Computed values

Crystal; Space group; System; Theory; Remark; top zone-centre optical mode [cm^-1]; measured
ordered Mg0.75Hg0.25S0.75Se0.25; Pm; -; PET-OMat-S+D3(BJ) (machine-learned potential); without LO-TO splitting; 355; -
β-silicon nitride; P6_3/m; -0.5% uniaxial strain along [0001]; PBE; without LO-TO splitting; 1032; unstrained Si3N4 (beta, P63/m): highest zone-centre phonon 1045 cm⁻¹ (ceramic, 300 K, micro-Raman)
potassium aluminum tetrafluoride (KAlF4); I-4m2; -; PBE; without LO-TO splitting; 759; -
anatase titania; -; +0.5% uniaxial strain along [110]; PBE; without LO-TO splitting; 601; unstrained TiO2 (anatase, I41/amd): highest zone-centre phonon 639 cm⁻¹ (powder, Raman)
ordered Ga0.75Al0.25N; P3m1; +2% biaxial strain in the (0001) plane; GFN1-xTB (tight binding); without LO-TO splitting; 513; -
SnSi7; P-43m; +0.5% biaxial strain in the (001) plane; PBE; without LO-TO splitting; 467; -
Ge5Si; Imm2; -; PET-MAD-S 1.6 (machine-learned potential); without LO-TO splitting; 383; -
beta-cuprous chloride; -; -; PET-OMat-S+D3(BJ) (machine-learned potential); without LO-TO splitting; 277; CuCl (F-43m): highest zone-centre phonon 166 cm⁻¹ (4.2 K, inelastic neutron scattering)
Sc3V3N8; P-6; -; PET-OMat-S (machine-learned potential); without LO-TO splitting; 940; -
rock-salt InN; Fm-3m; -2.25% biaxial strain in the (001) plane, other dimensions held; GFN1-xTB (tight binding); without LO-TO splitting; 298; InN (F-43m): highest zone-centre phonon 457 cm⁻¹ (film, Raman scattering)
indium monotelluride (InTe); -; 2D sheet, on the lattice of InSe; PBE+D3(BJ)+SOC; without LO-TO splitting; 221; -
Ba3Si2; P4_32_12; -; PET-OMAD-S (machine-learned potential); without LO-TO splitting; 343; -
hcp Al; P63/mmc; +0.5% biaxial strain in the (0001) plane; r²SCAN; without LO-TO splitting; 334; -
NaLaZr2O6; Imm2; -; PBEsol; without LO-TO splitting; 780; -
Ta2NbC3; I4/mmm; -; PET-OMat-S (machine-learned potential); without LO-TO splitting; 600; -
Na2Sn2O5; P4/mmm; -; PBE; without LO-TO splitting; 718; -
ordered Sn0.125Ge0.875; P3m1; -; GFN1-xTB (tight binding); without LO-TO splitting; 242; Sn0.125Ge0.875 (alloy, diamond cubic, biaxially strained, Fd-3m): highest zone-centre phonon 291.1 cm⁻¹ (film, 300 K, Raman spectroscopy)
CdSbSnCl; Pmmn; -; PET-OMAD-S (machine-learned potential); without LO-TO splitting; 145; -
ScGaAlN3; P3m1; -; PET-MAD-S 1.6 (machine-learned potential); without LO-TO splitting; 741; -
HfSnO4; Cmmm; +0.8% biaxial strain in the (001) plane; PBEsol; without LO-TO splitting; 748; -
Be12Pt; I4/mmm; +2.25% uniaxial strain along [001]; PBE; without LO-TO splitting; 810; -
CaCdSn2; P4/mmm; +1.2% biaxial strain in the (001) plane; PBE; without LO-TO splitting; 185; -
ordered YSc0.5In0.5N2; I4/mmm; -1% biaxial strain in the (110) plane; PET-OMAD-S+D3(BJ) (machine-learned potential); without LO-TO splitting; 571; -
lonsdaleite germanium; -; -2.4% biaxial strain in the (10-10) plane, other dimensions held; GFN1-xTB (tight binding); without LO-TO splitting; 253; unstrained Ge (4-layer polytype, P63/mmc): highest zone-centre phonon 299 cm⁻¹ (powder, Raman)